LiHgPS4 (space group I-4) was studied in r2SCAN, where its effective mass of electrons equals 0.55 m₀. Measurements on MgAgSb (I-4c2) find a volume of 22.27 Å³/atom (diffraction). Within r²SCAN+rVV10, tetragonal magnesium silver antimonide (MgAgSb) (space group I$\bar{4}$c2, tetragonal) is found to have an average volume per atom of 22.1 A^3/atom. Within r2SCAN, monoclinic BaPt$_{2}$Bi$_{2}$ (space group P2$_{1}$/m, monoclinic) is found to have a net magnetization of 0.00 μ_B/atom. monoclinic BiSb$_{3}$S$_{6}$ (space group P2$_{1}$/m, monoclinic) was studied in r²SCAN+rVV10, where its shear modulus of elasticity equals 17 GPa and its Young's modulus equals 44 GPa.